Simulation summary

SevenNet-0 (machine-learned potential) predicts that PbSrZrSnO6 in P4/mmm (under an applied pressure of 7.5 GPa) has a volume per atom of 13.8 A^3/atom.

GFN1-xTB (tight binding) gives SiGe in Pmma a volume per atom of 23.0 A^3/atom.

SevenNet-0 (machine-learned potential) gives Ca2Ga2O5 in Ima2 a volume per atom of 12.5 A^3/atom.

PBEsol predicts that cubic SrMoO3 in Pm-3m has a volume per atom of 12.4 A^3/atom.

LDA gives PtNiTe2 in R3m (-0.5% biaxial strain in the (0001) plane) a volume per atom of 20.3 A^3/atom.

PBEsol gives LaScFe4 in F-43m (+1% strain applied along the [001] axis) a volume per atom of 14.9 A^3/atom.

PBE gives Li4Mg2PbSn in R-3m (-3% strain applied along the [0001] axis) a volume per atom of 18.7 A^3/atom.

SevenNet-0 (machine-learned potential) gives Ga4AlAs5 in Imm2 a volume per atom of 23.7 A^3/atom.

PBE gives TiMoN2 in P-6m2 (-0.8% biaxial strain parallel to (0001)) a volume per atom of 9.8 A^3/atom.

PBEsol predicts that ZrRuGe2Si2 in C2 (-3% uniaxial strain along [010]) has a volume per atom of 14.9 A^3/atom.

PBEsol predicts that Cs6OI4 in R-3c has a volume per atom of 48.1 A^3/atom.

PBEsol predicts that AgInSn2 in P-6m2 has a volume per atom of 25.4 A^3/atom.

rev-vdW-DF2 gives InSn in P63/mmc a volume per atom of 30.7 A^3/atom.

PBEsol gives LiCa2ReO6 in Fm-3m a volume per atom of 11.1 A^3/atom.

GFN1-xTB (tight binding) predicts that SnSiGe2 in R3m (+2.4% strain applied along the [0001] axis) has a volume per atom of 25.8 A^3/atom.

PBE+U gives cubic perovskite PbTiO3 (Pmmm initial structure) a volume per atom of 12.6 A^3/atom. When PbTiO3 (P4mm) is measured, the volume is 12.62 Å³/atom (298 K, diffraction).